DFT results

r2SCAN predicts that LiRuBi2O6 in R3 (remark: not the ground state) has a minimum optical phonon frequency ω_min at the Γ point (imaginary modes negative) of 80.40 cm^-1.

WC gives CdMgSSe in Pmn21 a calculated E_gap of 1.65 eV.

PBEsol gives Mg2YPt2 in I4/mmm (remark: without LO-TO splitting) a highest Γ-point phonon frequency of 362 cm^-1.

HISS gives Ta3Pt4Cu in Pmmm a calculated E_gap of 0.00 eV.

HSE06 gives NbAgAu in P63/mmc a compression modulus of 169 GPa.

r2SCAN predicts that Hf2TiC3 in I4/mmm (in the Hf2ZrC3 lattice) has an average nearest-neighbour interatomic distance of 2.277 Å and a mean distance d_avg of the 6 nearest atoms from the Ti site of 2.312 Å.

HSE03 gives CaScTeSe in R3m a mean density of states in a window of roughly ±0.2 eV centred on EF of 0.461 states/eV per atom and a mean Fermi speed of 4.784 10⁵ m/s.

r2SCAN gives Ga4BAs3Sb2 in Cm an electron effective mass m* of 0.21 m0.

LDA predicts that CsSbCl6 in R-3 has an electron effective mass m* of 2.53 m0.

r2SCAN predicts that BeHg4Se5 in I-4 (+1% biaxial strain in the (001) plane) has a lattice parameter along the a axis of 9.489 Å, a lattice parameter c of 5.906 Å, a density ρ of 7.533 g/cm^3, an average nearest-neighbour interatomic distance of 2.463 Å, a shortest Hg–neighbor distance in the first coordination shell of 2.666 Å and a maximum distance from Hg to its first-shell neighbors of 2.716 Å.

HSE06 gives Al2NP in Pmc21 a calculated E_gap of 1.45 eV.

r²SCAN+rVV10 gives CuBiO2 in C2/m an E_f of -0.94 eV per atom.

PBEsol predicts that FrInO2 in I-42d has a calculated E_gap of 1.67 eV.

MACE-MPA-0 (machine-learned potential) gives Nb2TaVC4 in R-3m a minimum optical phonon frequency ω_min at the Γ point (imaginary modes negative) of 103.0 cm^-1.

LDA gives KAgCdS2 in P2/c a calculated E_gap of 1.88 eV. As measured, KAgCdS2 (alloy, P-3m1) has a band gap of 1.92 eV (diffuse reflectance).

PBEsol gives Mg6TiO8 in Fm-3m (-1.5% uniaxial strain along [001]) an E(ε) − E(0) of 1.645 meV atom⁻¹ and a uniaxial stress (tension positive) of -3.358 GPa.

r²SCAN+D3(BJ) gives Zr3SSe5 in P3m1 a calculated minimum direct band gap of 1.226 eV.

MACE-MPA-0 (machine-learned potential) gives LuP2O4Cl in P4/mmm a minimum optical phonon frequency ω_min at the Γ point (imaginary modes negative) of -445.3 cm^-1.

r²SCAN+D3(BJ) predicts that AgIn3P2Se2 in P-4m2 has a hole effective mass mh* harmonically averaged over directions of 0.169 m0.

PBEsol predicts that ScAlWO6 in P-31c (remark: doubtful: two programs disagree under PBEsol) has an ε(0) of 38.5.

PBEsol gives InAl3P3Sb in Amm2 a compression modulus of 69 GPa.

SevenNet-l3i5 (machine-learned potential) gives Zr5TaIr2 in P-4m2 a compression modulus of 140 GPa.

r2SCAN gives MoRu4Co in R3 an E_f of 0.08 eV per atom.

r²SCAN+rVV10 predicts that CuPdZnGa in F-43m has an atomic volume of 13.4 Å3/atom.